First-principles data

Formula  Symmetry  Method  Remark  Result  lab value
scandium digermanide (ScGe2)  No. 63  isotropic Eliashberg theory in PBEsol  -  superconducting temperature by isotropic Eliashberg theory 0.5 K  superconducting temperature = 1.3 K
HfGeTe  P4/nmm  r²SCAN+rVV10  -  formation energy -0.8 eV/atom  -
HfPbSe3  No. 62  r²SCAN+rVV10  without LO-TO splitting  highest zone-center phonon 218 cm-1  -
TaNbN2F2  Pmm2  r2SCAN meta-GGA  -  density 7.18 g/cm³; energy above competing phases 183 meV/atom; cohesive energy 6.28 eV/atom; states at Fermi level 0.39 per eV per atom  -
ZnTl2I4  No. 4  r2SCAN meta-GGA  -  density 5.69 g/cm³; energy above competing phases -11 meV/atom; cohesive energy 2.27 eV/atom  -
BiCa2O2Br3  No. 63  PBE+D3  -  electron mass in the lightest direction 0.43 mₑ; density-of-states mass of the electrons 1.37 mₑ; electrons' distance to the next band at their edge 1.42 eV; electrons' least distance to the next band, among the states near their edge 1.25 eV; hole mass in the lightest direction 1.14 mₑ; density-of-states mass of the holes 5.37 mₑ  -
CoScP  No. 62  r2SCAN meta-GGA  -  width of the hyperbolic range of photon energy 0.00 eV; chroma C* 4; lightness L* 76; redness a* -1; yellowness b* 4; least plasma energy over polarisations 1.57 eV  -
Hg3Rb2Se4  No. 2  G0W0 from r²SCAN (with r²SCAN's spin-orbit coupling added)  -  theoretical least direct gap by G0W0 with spin-orbit coupling 2.16 eV; theoretical excess of the least direct gap over the band gap by G0W0 with spin-orbit coupling 0.00 eV  -